| Compound | Symmetry | Case | experiment | Method | Remark | Average volume per atom [Å^3/atom] |
|---|---|---|---|---|---|---|
| AgCuIn2Se2S2 | P-4 | 2 + 2 superlattice | - | PET-OMat-S (machine-learned potential) | - | 25.2 |
| orthorhombic CdHgAs4 | F222 | 1/1 superlattice | - | DFT-r2SCAN | - | 25.7 |
| BaSrTi2O6 | P4/mmm | 1 + 1 superlattice | - | DFT-PBEsol | - | 12.2 |
| LaYCF | R3m | 1 + 1 superlattice | - | PET-MAD-S 1.6 (machine-learned potential) | - | 18.1 |
| monoclinic HfTiN2 | C2/m | - | - | WC | - | 10.6 |
| orthorhombic Ga2NP | Pmn2_1 | - | - | PET-OMAD-S (machine-learned potential) | - | 15.2 |
| trigonal Al2AsP | P3m1 | 1/1 superlattice | - | DFT-PBEsol | - | 21.7 |
| hexagonal HfSiC2 | P6_3mc | - | - | MACE-MPA-0+D3(BJ) (machine-learned potential) | - | 13.2 |
| tetragonal BTaO4 | I4_1/amd | - | volume 8.82 Å³/atom (diffraction) | DFT-PBEsol | - | 8.8 |
| rhombohedral FeCoPtNi | R3m | - | - | PET-OMat-S (machine-learned potential) | - | 12.6 |
| Ba2TaSnO6 | P4/mmm | 1 + 1 superlattice | - | MACE-MPA-0 (machine-learned potential) | - | 15.0 |
| trigonal AlGaAs2 | P3m1 | 1/1 superlattice | - | DFT-PBEsol | doubtful | 22.8 |
| marcasite-type OsP2 | Pnnm | - | volume 14.45 Å³/atom (120 K, diffraction) | DFT-PBEsol | - | 14.6 |
| monoclinic SnPbSSe | Pm | 2/2 superlattice | - | DFT (LDA) | - | 25.1 |
| hexagonal WSeTe | P-6m2 | - | - | MACE-MPA-0+D3(BJ) (machine-learned potential) | - | 22.4 |
| Ru4CuNi | P-3m1 | 1 + 1 superlattice | - | PET-OMat-S (machine-learned potential) | - | 13.2 |